Computed values

SrCu15ZnGa8Al7Te32 [P1] by HSEsol => magnetic moment 0.00 Bohr magnetons per atom
In8Ga6O21 [P63/m] by DFT-r2SCAN => incompressibility 193 GPa
NaSr9V6O25 [P3] by r2SCAN+U (remark: the magnetic order is undecided) => site magnetic moment (max.) 0.89 μ_B, μ_0M 0.02 T, energy gain of the FM state over the most stable alternative spin configuration 0.0 meV per magnetic atom
TaN2H2 [R3m] by r2SCAN+rVV10 (remark: the magnetic order is undecided) => site magnetic moment (max.) 0.37 μ_B, μ_0M 0.00 T, energy gain of the FM state over the most stable alternative spin configuration -1 meV per magnetic atom
Bi2O3 [R-3] by DFT-r2SCAN => V/N 18.6 Å³/atom [measured: Bi2O3 (P-421c): volume = 16.88 Å³/atom (diffraction)]
Mo2GaB2 [Pmmn], neutral Ga vacancy by DFT-r2SCAN => change in total cell magnetization due to one vacancy 0.00 μ_B
Hf6Sn3C4 [P63/mmc] by DFT-PBEsol => magnetic moment 0.00 Bohr magnetons per atom
Ru5Al3 [Im-3m] by DFT-r2SCAN => mass per unit volume 8.98 g/cm3, E_compound − E_competing phases 77 meV/atom, cohesive energy 5.74 eV atom⁻¹, total density of states (TDOS) at E_F 0.67 per eV per atom
BiCu16Hg8Si7Te31I [Cm] by DFT-r2SCAN => V/N 28.6 Å³/atom
SrB2Se4 [Cccm] by DFT-r2SCAN => V/N 22.8 Å³/atom
Ba2GaTaO6 [P-3m1], (11-20) surface by DFT-r2SCAN => ionization potential 6.20 eV
Ba4Ta6O13 [I4/mmm] by DFT-r2SCAN => ⟨γ⟩_Wulff 0.76 J/m2, percentage area of the main crystallographic form in the equilibrium habit 61 %, equilibrium morphology flatness 3.07, elongation of the equilibrium morphology 1, equilibrium crystal shape (ECS) sphericity Ψ 0.72, E_form (5 nm NP) -2.785 eV atom⁻¹
Ba2NdBiO6 [P21/c] by DFT-r2SCAN => V/N 16.7 Å³/atom
Ni7CuSi4 [P-62m] by DFT-r2SCAN => formation energy per atom -0.47 eV atom⁻¹
Sc2CoAl3 (11-20) [P63/mmc] by DFT-r2SCAN => workfunction 3.87 eV
Zn2AsI [I-42d] by r2SCAN+rVV10 => formation energy per atom -0.38 eV atom⁻¹
NH4C2HO4N6 [P21/c] by r2SCAN+rVV10 => incompressibility 26 GPa
Cs2PdSi5S12 [I4/mcm] by DFT-HSE06 => calculated lowest direct bandgap 3.23 eV
HgCd4ZnTe2Se4 [C2], neutral Cd vacancy by r2SCAN+rVV10 => change in total cell magnetization due to one vacancy 0.00 μ_B
Sb2SiO5 [Cmc21] by HSEsol => V/N 22.4 Å³/atom
AgAlSnSe4 [I-4] by DFT-r2SCAN => formation energy per atom -0.60 eV atom⁻¹
AlHf3N5 [P-31m] by DFT-r2SCAN => formation energy per atom -1.45 eV atom⁻¹
RuSi [Pnma] by DFT-r2SCAN => incompressibility 238 GPa
ZrCoSi (201) [Pnma] by DFT-r2SCAN => E_surf 2.21 J/m2
antifluorite Li2Te [Fm-3m] by DFT-HSE06 => calculated E_gap 3.19 eV
CsRbS [F-43m] by vdW-DF-cx => magnetic moment 0.00 Bohr magnetons per atom
Mg16Cu9Si2 [P312], spin-paired calculation by DFT-r2SCAN => mass per unit volume 3.70 g/cm3, cohesive energy 2.76 eV atom⁻¹, total density of states (TDOS) at E_F 0.261 per eV per atom
Ca3SnTe4 [Pm-3m], neutral Ca vacancy by DFT-r2SCAN => change in total cell magnetization due to one vacancy 0.00 μ_B
La2Au5Ge3 [Ibam] by DFT-r2SCAN => incompressibility 107 GPa
In2Ga7AlAs10 [P1] by r2SCAN+rVV10 => formation energy per atom -0.42 eV atom⁻¹
Sr3ONF [P21/m] by DFT-HSE06 => formation energy per atom -2.17 eV atom⁻¹
Bi4W2TeO15 [P1] by r2SCAN+U => mass per unit volume 8.90 g/cm3, E_compound − E_competing phases 15 meV/atom